Crystal; Symmetry; Method; Remark; Formation energy [eV per atom]; experiment
NiPS3; C2/m; LAK; -; -0.48; -
fluorite CdF2; Fm-3m; PET-MAD (a learned potential that was trained on r2SCAN), at its own relaxed structure and not DFT's; -; -2.51; formation enthalpy = -700.4 kJ/mol (298 K, fluorine bomb calorimetry)
cubic Rb2SnBr6; -; DFT (PBE); -; -1.22; -
rock-salt MgS; Fm-3m; vdW-DF3-opt2; -; -1.56; formation enthalpy = -347 kJ/mol (298 K)
Mn5Si3O12; Ia-3d; LAK; -; -2.50; -
beta-FeB; -; revTPSS; -; -0.42; formation enthalpy = -71.1 kJ/mol, or -0.368 eV/atom (298 K)
orthorhombic Sb2Se3; Pnma; DFT (LDA); -; -0.25; formation enthalpy = -30.5 kcal/mol, or -0.265 eV/atom (298 K, high-temperature calorimetry)
chalcopyrite TlCuSe2; -; optB86b-vdW; -; -0.18; formation enthalpy = -97.2 kJ/mol (298 K, EMF)
eitelite Na2Mg(CO3)2; -; MS2; -; -1.91; -
alpha-CsCl; Pm-3m; hybrid DFT (HSE06); -; -2.06; formation enthalpy = -443.1 kJ/mol, or -2.296 eV/atom (298.15 K, evaluated thermochemical data)
Cu3CdTi4O12; Im-3; r2SCAN+D4; -; -2.38; -
yttrium iron garnet (Y3Fe5O12); -; rev-vdW-DF2; -; -2.34; formation enthalpy = -4980 kJ/mol (cubic garnet, powder, 298 K, oxide melt drop solution calorimetry)
Mn3Ta2O8; I4_1/a; B3LYP; -; -2.68; -
chalcopyrite ZnSiAs2; I-42d; hybrid DFT (HSE06); -; -0.27; formation enthalpy = -92.9 kJ/mol
Heusler Ru2TiSn; Fm-3m; DFT (r2SCAN); -; -0.65; -
marcasite-type RuSb2; Pnnm; revPBE; -; -0.21; formation enthalpy = -50.39 kJ/mol, or -0.1741 eV/atom (powder, high-temperature direct synthesis calorimetry)
alpha-LiFePO4; -; HSE06+D3; D3 may have made this false; -2.31; formation enthalpy = -1616 kJ/mol, or -2.393 eV/atom (high-temperature drop calorimetry)
CsCuZrS3; Cmcm; DFT (r2SCAN); -; -1.51; -
RhGe; Pnma; hybrid DFT (HSE06); -; -0.75; formation enthalpy = -113.8 kJ/mol, or -0.5897 eV/atom (direct synthesis calorimetry)
Cs2CO3; P2_1/c; BEEF-vdW, with its ensemble's spread; -; -1.78; formation enthalpy = -1119 kJ/mol (298 K)
mixed-valence perovskite CsAuI3; -; optB88-vdW; -; -0.76; -
PrLuSe3; Cmcm; RPBE; -; -1.78; -
MgBr2; P-3m1; vdW-DF-cx; -; -1.54; formation enthalpy = -524.3 kJ/mol, or -1.811 eV/atom (hexagonal, 298 K)
CrB-type ZrPt; -; DFT (r2SCAN); -; -1.21; formation enthalpy = -190 kJ/mol